Benchmark for Al2SnOCl6 (P21/c)

### Volume
| source | value | notes |
|---|---|---|
| r2SCAN+rVV10 | 25.87 Å³/atom | calculated |
| lab | 27.21 Å³/atom | diffraction |